Computed values

compound, symmetry, case, theory, remark, result, experiment
ordered Ga0.5Al0.5N, No. 156, "(11-20)-oriented surface, 9.4 Å slab", LAK, doubtful: it includes the strain energy of another functional's geometry, specific surface energy 2.18 J/m2, -
Zr2Hf2CN3, No. 160, "(11-20)-oriented surface, 8.1 Å slab", PBEsol, -, electronic density of states near the Fermi level (within about 0.2 eV) 0.419 states/eV per atom, -
Al3Cu2, No. 164, "(10-10)-oriented surface, 10.8 Å slab", LDA, "doubtful: the k-mesh, or the interpolation on it, may be too coarse", electronic density of states near the Fermi level (within about 0.2 eV) 0.347 states/eV per atom, -
In2Al2YN5, No. 160, "neutral N vacancy (next to 6 In), 40-atom host supercell", LDA, -, mean outward displacement of first-shell atoms from the defect site -0.004 Å; max. displacement of host atoms 0.026 Å, -
MnMg6LiO8, No. 123, "neutral O vacancy (next to 4 Mg and 2 Mn), pure-element reservoirs, 32-atom supercell", revPBE, doubtful: it includes the strain energy of another functional's geometry, defect formation energy 4.50 eV, -
xenotime-type lutetium arsenate, -, -, r²SCANh, -, calculated energy band gap 5.55 eV, -
cubic BaSnO3, Pm-3m, -, PBE, -, lattice parameter a 4.179 Å, a = 4.116 Å (cubic perovskite)
NiIrSi2, No. 31, "neutral Si vacancy (site 2 of 2), 32-atom host supercell", PBE, -, mean outward displacement of first-shell atoms from the defect site -0.017 Å; max. displacement of host atoms 0.121 Å, -
Ga2In2P3As, No. 160, -, PBEsol, -, calculated energy gap between occupied and unoccupied states 0.173 eV, -
Ga3AsP2, P21, -, PBEsol, -, calculated maximum gap around the Fermi energy 0.995 eV; calculated energy gap between occupied and unoccupied states 0.995 eV, -
Al2SiO5, No. 63, "(001)-oriented surface, 9.1 Å slab", PBE, -, ionization potential (IP) 8.03 eV, -
Mg3SSeTe, No. 156, "Sb substitutional on Mg (next to 1 S and 3 Se), 1 out of 12", PBEsol, -, lattice parameter a 4.274 Å; c 10.50 Å; mean dopant-site bond length (CN = 4) 2.843 Å; change in cell volume per atom 1.970 %, -
ordered Mo0.5W0.5Se2, No. 187, "S substitutional on Se (next to 3 W), 1 out of 16", PBE+D3(BJ), -, lattice parameter a 3.269 Å; c 12.74 Å; mean dopant-site bond length (CN = 3) 2.411 Å; change in cell volume per atom -0.707 %, -
CuPt-ordered InP0.5As0.5, -, "(11-20)-oriented surface, 8.5 Å slab", PET-OMat-S (machine-learned potential), -, specific surface energy 0.49 J/m2, -
TiWTe4, -, two-dimensional (2D) nanosheet, PBEsol, -, lattice parameter b 6.261 Å; avg. NN distance r_NN 2.725 Å; thickness between the outermost atoms 3.773 Å; mean interatomic distance between tellurium and its 3 nearest neighbouring atoms 2.743 Å, -
NaBiS2, R-3m, "(11-20) surface, 12.0 Å film", revPBE+D3(BJ), -, calculated E_g (direct) 1.691 eV, "NaBiS2 (alloy, Fm-3m): band gap = 1.4 eV (nanostructure, optical absorption)"
germanium (Ge), -, -, PBEsol, -, polycrystalline longitudinal sound velocity 5.018 km/s; transverse acoustic velocity v_T in polycrystalline form 3.013 km/s; elastic Debye temperature θ_D 348.9 K, "longitudinal speed of sound = 5.41 km/s, transverse speed of sound = 3.26 km/s, Debye temperature = 360 K (diamond type)"
alpha-tin monosulfide, -, -, HSEsol, -, calculated E_g (direct) 1.567 eV, "smallest direct gap = 1.3 eV (orthorhombic, approximate)"
GaInScN3, No. 156, -, PBEsol, -, lattice parameter a 3.163 Å; c 7.627 Å; density 6.824 g/cm³; avg. NN distance r_NN 2.203 Å; shortest interatomic distance d_min 2.167 Å, -
Ni6Pt, No. 166, "Pd substitutional on Ni (site 3 of 3), 4.17% Pd doping", PBEsol, -, lattice parameter a 2.559 Å; c 42.50 Å; mean dopant-site bond length (CN = 12) 2.539 Å; change in cell volume per atom 1.384 %, -
FePSe3, No. 148, -, PBE+D3(BJ), doubtful, E_form -0.17 eV/atom, -
BN, P-6m2, "sheet, 2 layers", LDA, doubtful, EA 1.84 eV, "BN (cubic, F-43m): electron affinity = -0.3 eV"
ordered Sn0.5625Si0.4375, No. 35, "B substitutional on Si (site 4 of 4), 14.3% B doping", PBEsol, -, lattice parameter a 8.344 Å; lattice parameter b 8.287 Å; c 12.16 Å; mean dopant-site bond length (CN = 4) 2.299 Å; change in cell volume per atom -4.972 %, -
epsilon-Fe2N-type ditungsten carbide, -, "neutral W vacancy, 27-atom simulation cell, W-rich chemical potentials", PET-MAD-S 1.6 (machine-learned potential), -, defect formation energy 1.98 eV, -
GaNbSi2, P21, "(001) surface, 5.0 Å film", MACE-MPA-0 (machine-learned potential), -, specific surface energy 0.82 J/m2, -
KCu4As2, R-3m, "Zn substituting for As, 1 in 8", PBE, -, lattice parameter a 4.167 Å; c 25.97 Å; mean dopant-site bond length (CN = 7) 2.522 Å; change in cell volume per atom 0.637 %, -
chalcopyrite copper indium diselenide, -, "Ga substitutional on In, 1 out of 8", SevenNet-0 (machine-learned potential), -, substitution energy -0.10 eV, -
ThSbTe, No. 129, "neutral Sb vacancy, pure-element reservoirs, 24-atom supercell", PET-OMat-S (machine-learned potential), -, defect formation energy 1.39 eV, -
Heusler AlFe2Mn, No. 225, "Co substitutional on Fe, 1 out of 16", PBEsol, not the ground state, substitution energy -0.17 eV, -
WNbSe4, No. 187, "vanadium substitutional on W, 1 out of 4", r²SCAN+D3(BJ), -, lattice parameter a 3.383 Å; c 12.85 Å; mean dopant-site bond length (CN = 6) 2.502 Å; change in cell volume per atom -0.150 %, -
Ti3NbO8, No. 65, "neutral Ti vacancy (site 2 of 2), pure-element reservoirs, 24-atom supercell", PBEsol, -, defect formation energy 9.40 eV, -
HfBaO2, No. 160, "(11-20)-oriented surface, 3.7 Å slab", PBEsol, -, workfunction 2.29 eV, -